First-principles data

DFT-HSE06 gives Cd2Zn2S3Se (#35) (+3.6% uniaxial strain along [010]) a calculated smallest direct gap of 2.188 eV.
DFT-HSE06 gives HgSc2Se2Te2 (#5) (+3% biaxial strain in the (001) plane) a calculated smallest direct gap of 2.076 eV.
r²SCAN+D3(BJ)-ATM gives GeSi5N8 (F-43m) (+1.6% uniaxial strain along [111]) a calculated smallest direct gap of 3.993 eV.
DFT-r2SCAN gives BaHfN2 (#129) a calculated smallest direct gap of 1.692 eV. When it is measured, the smallest direct gap is 2.18 eV (298 K, diffuse reflectance).